Simulation summary

| Compound | Symmetry | System | lab value | Method | Remark | Result |
|---|---|---|---|---|---|---|
| InS (indium sulfide) | P63/mmc, no. 194 | under 8 GPa pressure | - | GLLB-SC | - | hole conductivity effective mass (directional harmonic mean) 0.364 mₑ |
| In2CrO6 (indium chromium oxide) | I-42m, no. 121 | - | - | DFT (PBEsol) | - | hole conductivity effective mass (directional harmonic mean) 1.811 mₑ; G_VRH 46.99 GPa; Young's modulus E in the Hill approximation 127.5 GPa; elastic constant C11 197.8 GPa; elastic constant C12 134.7 GPa |
| RbKTiCl6 (rubidium potassium titanium chloride) | I-4, no. 82 | - | - | DFT (PBEsol) | doubtful | hole conductivity effective mass (directional harmonic mean) 1.456 mₑ |
| β-cristobalite SiO2 | I-42d | +2.4% biaxial strain in the (100) plane | - | SCAN+rVV10 | - | hole conductivity effective mass (directional harmonic mean) 2.968 mₑ; ΔE vs. the undeformed cell 5.181 meV per atom; mean in-plane stress σ∥ (positive = tensile) 2.558 GPa |
| C2HBr5 | Pnma | at 1.5 GPa | - | r2SCAN+D3(BJ) | - | hole conductivity effective mass (directional harmonic mean) 2.023 mₑ |
| HfO2 | Pa-3 | on the lattice of PtO2 | - | MVS | doubtful | hole conductivity effective mass (directional harmonic mean) 1.000 mₑ |
| Ga2Al5P7 | R3m | - | - | DFT (r2SCAN) | - | hole conductivity effective mass (directional harmonic mean) 0.347 mₑ |
| RbTiPO5 | Pna21, no. 33 | - | - | LDA+U | doubtful | hole conductivity effective mass (directional harmonic mean) 2.161 mₑ |
| chalcopyrite CuGaTe2 | - | - | CuGaTe2 (I-42d): hole mass 0.65 m_e (powder, doped, 300 K, density-of-states mass from measured Seebeck and Hall data) | DFT (PBEsol) | - | hole conductivity effective mass (directional harmonic mean) 0.115 mₑ |
| C2N2Se | Pbca, no. 61 | at the lattice parameters of C2N2S | - | DFT (r2SCAN) | - | hole conductivity effective mass (directional harmonic mean) 1.760 mₑ |
| CdZn4Se3Te2 | Cm | +0.8% biaxial strain in the (001) plane | - | DFT (LDA) | doubtful | hole conductivity effective mass (directional harmonic mean) 0.150 mₑ |
| Hf2CN4 | P-3m1, no. 164 | +3% biaxial strain parallel to (0001), zero out-of-plane strain | - | DFT (PBEsol) | - | hole conductivity effective mass (directional harmonic mean) 1.035 mₑ; ΔE vs. the undeformed cell 24.82 meV per atom; mean in-plane stress σ∥ (positive = tensile) 10.48 GPa |
| ScIn3C3 (scandium indium carbide) | P63/mmc, no. 194 | - | - | DFT (r2SCAN) | - | hole conductivity effective mass (directional harmonic mean) 0.202 mₑ |
| C10H14O4Pt | P-1, no. 2 | (001) in-plane biaxial strain of -1% | - | hybrid DFT (HSE06) | doubtful | hole conductivity effective mass (directional harmonic mean) 1.795 mₑ |
| SrBr2 (strontium bromide) | R-3m, no. 166 | - | - | DFT (LDA) | - | hole conductivity effective mass (directional harmonic mean) 0.882 mₑ |
| Ba4PbO5 (barium lead oxide) | I4, no. 79 | - | - | DFT (r2SCAN) | doubtful | hole conductivity effective mass (directional harmonic mean) 1.404 mₑ |